PbSi (I-4m2, tetragonal) by PET-OMAD-S (machine-learned potential) => E_f 0.50 eV per atom
sodium lanthanum titanate (NaLaTi2O6) (Amm2, orthorhombic), (010) plane strained biaxially by +1.2% by DFT-PBE (remark: doubtful) => hole effective mass (harmonic mean over directions) 1.212 m0
ordered Ga0.5Al0.5As0.5Sb0.5 (R3m, rhombohedral) by DFT-PBEsol => computed bandgap energy 0.19 eV
Pd4Y3 (R-3, rhombohedral), at a pressure of 2 GPa by DFT (r2SCAN) => N(E) within ~0.4 eV of E_F 0.479 states/eV per atom
CuO6Pb2W (I4/m, tetragonal), [001] axis strained uniaxially by +3% by PET-OMat-S (machine-learned potential) => V/N 13.5 A^3/atom
ordered SnS0.5Se0.5 (Pmn2_1, orthorhombic), at a pressure of 1.5 GPa by PBE+rVV10L => computed smallest valence-to-conduction band gap at the same k-point 0.735 eV
demicheleite-(Cl) (bismuth sulfochloride), at a pressure of 1.5 GPa by PBE+D3(BJ) => V/N 24.0 A^3/atom [measured: BiSCl (Pnma) at ambient pressure: volume 25.79 Å³/atom (diffraction)]
AuBi2Cu5Sn4 (Cm, monoclinic), (001) plane strained biaxially by -1.5% by DFT (r2SCAN) => distance from gold to the furthest atom in its first coordination sphere 3.011 Å, strain along the (001) plane normal 1.237 %
cupric oxide (CuO) (P4_2/mmc, tetragonal), (001) plane strained biaxially by +1% by revPBE => V/N 11.8 A^3/atom [measured: unstrained CuO (C2/c): volume 10.13 Å³/atom (diffraction)]
Sr3P4 (Fdd2), +1.5% uniaxial strain along [001] by DFT-PBEsol => unit-cell edge length a 14.12 Å, cell parameter along the b axis 17.14 Å, cell length c 5.880 Å, ρ 3.612 g/cm³, ⟨d_NN⟩ 2.577 Å, shortest P–neighbor distance in the first coordination shell 2.234 Å [measured: Sr3P4 (Fdd2): a = 14.3, b = 17.372, c = 5.839 Å (diffraction, on the paper's own axes)]
I6LiSbTl2 (Fm-3m, cubic) by r2SCAN+SOC (remark: doubtful: it includes the strain energy of another functional's geometry) => E_f -0.73 eV per atom
O9Sb2Si3 (P6_3/m, hexagonal) by HSE06@PBE => computed bandgap energy 5.38 eV
hexagonal-diamond germanium (P6_3/mmc, hexagonal) by DFT (r2SCAN) (remark: doubtful: so small a gap may close between the k-points) => computed bandgap energy 0.07 eV
B1 strontium sulfide by DFT-PBE => computed bandgap energy 2.90 eV [measured: band gap 4.1 eV]
MoNbW (P3m1, trigonal) by DFT-PBE (remark: doubtful: the average over energy may be far from the value at the Fermi level itself, and can even change the other way) => N(E) within ~0.2 eV of E_F 0.491 states/eV per atom
KLaTi2O6 (Fm-3m), on the lattice of KLaHf2O6 by DFT (r2SCAN) => bulk modulus B_0 91 GPa
O12TeW3 (Amm2, orthorhombic) by DFT-PBEsol => V/N 13.8 A^3/atom
ordered Si0.5Sn0.5 (R-3m, rhombohedral) by DFT-PBE => E_f 0.22 eV per atom
rubidium cadmium bromide (RbCdBr3) (Pm-3m, cubic) by DFT (r2SCAN) => Voigt–Reuss–Hill shear modulus 13.22 GPa, Hill-averaged Young's modulus 34.48 GPa, c11 53.51 GPa, c12 17.20 GPa, c44 10.67 GPa
Cr3KO8 (C2/m, monoclinic), [001] axis strained uniaxially by +1% by CHGNet 0.3.0 (machine-learned potential) => V/N 16.0 A^3/atom [measured: unstrained Cr3KO8 (C2/m): volume 14.89 Å³/atom (diffraction)]
CdCu2S4Sn (C2, monoclinic) by revPBE => computed bandgap energy 0.00 eV [measured: CdCu2S4Sn (stannite, I-42m): band gap 1.29 eV (direct)]
hafnium disulfide (HfS2) (P4_2/nmc, tetragonal) by HSE06@PBE => computed smallest valence-to-conduction band gap at the same k-point 1.720 eV
Al2PAs (R3m), -1.5% uniaxial strain along [0001] by HSE06@PBE => computed smallest valence-to-conduction band gap at the same k-point 2.842 eV
ordered ScIn0.5Ga0.5O3 (R3, rhombohedral), [0001] axis strained uniaxially by -2% by hybrid DFT (HSE06) => computed bandgap energy 4.97 eV